In the lab, InP (F-43m) shows a volume of 25.27 Å³/atom (diffraction). SevenNet-l3i5 (machine-learned potential) gives indium phosphide (P63/mmc) a volume per atom of 22 A^3/atom.
SevenNet-l3i5 (machine-learned potential) predicts that PtPd2Fe (Pmmm) (uniaxially strained by -1.6% along [010]) has a volume per atom of 15 A^3/atom.
PBEsol predicts that In3O4I (P4/mmm) has a volume per atom of 17 A^3/atom.
AM05 predicts that MnSrNO2 (P4/mmm) has a volume per atom of 11 A^3/atom.
SevenNet-l3i5 (machine-learned potential) gives NbTiPb2O6 (P4/mmm) a volume per atom of 13 A^3/atom.
LDA gives magnesium germanium nitride (P3m1) a volume per atom of 12 A^3/atom.
PBE gives Ni4Fe (C2/m) (uniaxially strained by +1.6% along [100]) a volume per atom of 11 A^3/atom.
Experiment gives unstrained W2Zr (Fd-3m) a volume of 18.40 Å³/atom (diffraction). PW91 predicts that cubic Laves phase W2Zr ((001) biaxial strain, ε = -3.6%) has a volume per atom of 18 A^3/atom.
In the lab, Cu3NbS4 (P-43m) shows a volume of 20.80 Å³/atom (294 K, diffraction). MACE-MPA-0 (machine-learned potential) gives sulvanite-type copper niobium sulfide a volume per atom of 21 A^3/atom.
PBEsol gives Ni6FeMn (P4/mmm) ((110) biaxial strain, ε = +3.6%) a volume per atom of 11 A^3/atom.
AM05 gives TaNb (P4/mmm) a volume per atom of 18 A^3/atom.
MACE-MPA-0 (machine-learned potential) predicts that SnPb (Pm-3m) has a volume per atom of 30 A^3/atom.
PBE+rVV10L predicts that PbAs2S2Te2 (R-3m) has a volume per atom of 26 A^3/atom.
As measured, unstrained NbN (P-6m2) has a volume of 10.44 Å³/atom (diffraction). LDA gives WC-type niobium nitride (P-6m2) (uniaxially strained by -1% along [0001]) a volume per atom of 10 A^3/atom.
PBEsol predicts that InYN2 (R-3m) has a volume per atom of 13 A^3/atom.
PET-OMat-S (machine-learned potential) gives perovskite-type Mn4C a volume per atom of 11 A^3/atom.